formula, symmetry, case, method, remark, result, lab value
tetragonal ordered W₀.₇₅Mo₀.₂₅O₃, I4mm, "+2.4% uniaxial strain along [100], other dimensions held", GW (G₀W₀@r²SCAN), -, theoretical band gap 1.02 eV, -
Co2SbO6, P-31m, -, r²SCAN+rVV10, -, total magnetic moment per atom 0.11 μ_B/atom, -
rhombohedral W₄Cr₉, R3̄m, -1.6% biaxial strain in the (0001) plane, rVV10, -, D(E) averaged from about 0.4 eV below to about 0.4 eV above EF 1.106 states/eV per atom, -
tetragonal Ta₄Fe₅Ge, P4/mmm, on the lattice of V4Fe5Ge, r2SCAN, -, D(E) averaged from about 0.2 eV below to about 0.2 eV above EF 0.540 states/eV per atom; spin polarization P close to the Fermi level 63.60 %; highest spin moment of any atom 1.346 Bohr magnetons, -
trigonal Pb₂SnSSe₂, P3̄m1, -, PET-MAD-S 1.6 (machine-learned potential), -, GH 24.97 GPa; isotropic Young's modulus in the Voigt–Reuss–Hill (VRH) scheme 64.38 GPa; c11 83.00 GPa; c12 29.05 GPa; c13 40.98 GPa; c33 70.20 GPa, -
HgZn3S3Te, R3m, -1.6% biaxial strain in the (0001) plane, PET-MAD-S 1.6 (machine-learned potential), -, E_strain 3.671 meV atom⁻¹; mean in-plane stress σ∥ (positive = tensile) -1.620 GPa, -
orthorhombic BeZnGe₂N₄, Aem2, -, MGGAC, -, electron effective mass 0.27 m0, -
Pb3SnMgTe5, R3m, -, r2SCAN, -, electron effective mass 0.15 m0, -
Cs6TeSO8F2, F-43m, -, r2SCAN, -, electron effective mass 0.88 m0, -
Pb5Bi2O2, P4/mmm, -, PBEsol, -, average volume per atom 26.2 Å^3/atom, -
hexagonal gadolinium oxysulfide, -, +0.75% biaxial strain in the (11-20) plane, PBEsol, -, unit cell dimension a 3.836 Å; lattice parameter c 6.645 Å; ρ_calc 7.476 g/cc; ⟨dNN⟩ 2.404 Å; d_min(Gd–first shell) 2.283 Å; largest Gd–ligand distance in the first coordination shell 2.313 Å, "unstrained Gd2O2S (P-3m1): density = 7.34 g/cm³; unstrained Gd2O2S (hexagonal La2O3 type, P-3m1): a = 3.851, c = 6.667 Å"
YPtP, P-6m2, -, LDA, doubtful: it includes the strain energy of another functional's geometry, formation energy per atom -1.43 eV/atom, -
CaAl2S4, I422, -, PBEsol, -, average volume per atom 21.2 Å^3/atom, -
monoclinic PbTiO₃ (lead titanate), P2₁/m, -, AM05, -, average volume per atom 15.9 Å^3/atom, "PbTiO3 (P4mm): volume = 12.62 Å³/atom (298 K, diffraction)"
rhombohedral Mg₂HfGeO₆, R3, "+3.6% uniaxial strain along [0001], other dimensions held", HSE06, -, theoretical smallest direct gap 5.713 eV; hole effective mass (harmonic mean over directions) 1.467 m0; E_strain 10.08 meV atom⁻¹; applied uniaxial stress (σ > 0 for tension) 8.764 GPa, -
rock-salt HgSe, Fm-3m, -, optB88-vdW, -, D(E) averaged from about 0.2 eV below to about 0.2 eV above EF 0.572 states/eV per atom; mean Fermi velocity ⟨vF⟩ 6.206 10⁵ m/s, -